DFT results

1. orthorhombic CePtSi₂ (Cmcm, orthorhombic), +1% biaxial strain in the (100) plane: DFT-PBE V/N 19.2 Å3/atom; vs experimental value: unstrained CePtSi2 (Cmcm): volume = 18.99 Å³/atom (diffraction)
2. cubic Ca₂Ge: PET-OMat-S (machine-learned potential) V/N 31.2 Å3/atom; vs experimental value: Ca2Ge (P63mc): volume = 31.39 Å³/atom (diffraction)
3. trigonal Ru₃Ni₅Ge₂Si₂ (P3m1, trigonal), +1.6% biaxial strain in the (0001) plane: DFT-PBEsol V/N 12.1 Å3/atom
4. BaSrRu2O6 (Amm2), +1.5% uniaxial strain along [100]: SevenNet-0 (machine-learned potential) V/N 13.2 Å3/atom
5. tetragonal MnZnTiO₄ (P4₁22, tetragonal): PBE+U V/N 11.6 Å3/atom
6. cubic K₂InBiI₆ (Fm-3m, cubic): PET-OMAD-S (machine-learned potential) V/N 46.4 Å3/atom
7. trigonal Si₂GeSn (P3m1, trigonal), +1.6% biaxial strain in the (11-20) plane: DFT-r2SCAN V/N 24.4 Å3/atom
8. rhombohedral Li₄Au₂SnPb (R3m, rhombohedral): DFT-PBEsol V/N 17.6 Å3/atom
9. TaNbC2 (P-6m2): DFT-PBEsol V/N 11.3 Å3/atom
10. monoclinic GeSi₁₁ (Cm, monoclinic): GFN1-xTB (tight binding) V/N 22.2 Å3/atom
11. CsSbP2O8 (P-3): DFT-PBEsol V/N 15.7 Å3/atom; vs experimental value: volume = 15.50 Å³/atom (293 K, diffraction)
12. rhombohedral NbV₂MoO₆ (R3, rhombohedral): DFT-PBEsol (remark: doubtful) V/N 10.3 Å3/atom
13. monoclinic Sn₂PbSi (P2₁/m, monoclinic): DFT-r2SCAN V/N 32.5 Å3/atom
14. ZrMoN2 (P-6m2), at 7.5 GPa: PET-OMat-S (machine-learned potential) V/N 10.7 Å3/atom
15. cubic LaAlO₃ (Pm-3m, cubic), -2% biaxial strain in the (001) plane: PET-MAD-S 1.6 (machine-learned potential) V/N 10.5 Å3/atom; vs experimental value: unstrained LaAlO3 (Pm-3m): volume = 11.11 Å³/atom (diffraction)
16. trigonal Ga₂BP₃ (P3m1, trigonal): DFT-r2SCAN V/N 17.6 Å3/atom
17. hexagonal InGaSeTe (P-6m2, hexagonal), +2.4% uniaxial strain along [11-20]: PBE+D3(BJ) V/N 29.9 Å3/atom
18. monoclinic InGaS₃ (C2/m, monoclinic): DFT-PBEsol V/N 21.0 Å3/atom
19. 4H-SiC (P63mc), at 3 GPa: PBE+D4 V/N 10.1 Å3/atom; vs experimental value: SiC (R3m) at ambient pressure: volume = 10.36 Å³/atom (diffraction)
20. HfZrSe4 (I-4m2): DFT-PBE V/N 27.2 Å3/atom
21. hexagonal HgZnTe₂ (P6₃mc, hexagonal): DFT-PBE V/N 33.1 Å3/atom
22. monoclinic NaBiO₂ (C2/m, monoclinic): DFT-PBE V/N 18.1 Å3/atom; vs experimental value: NaBiO2 (C2/c): volume = 15.60 Å³/atom (diffraction)
23. TiMo3Fe8 (P3m1), -1.5% uniaxial strain along [0001]: PET-OMat-S (machine-learned potential) V/N 12.2 Å3/atom
24. monoclinic Sr (C2/m, monoclinic): DFT-r2SCAN V/N 57.0 Å3/atom; vs experimental value: Sr (Fm-3m): volume = 56.32 Å³/atom (diffraction)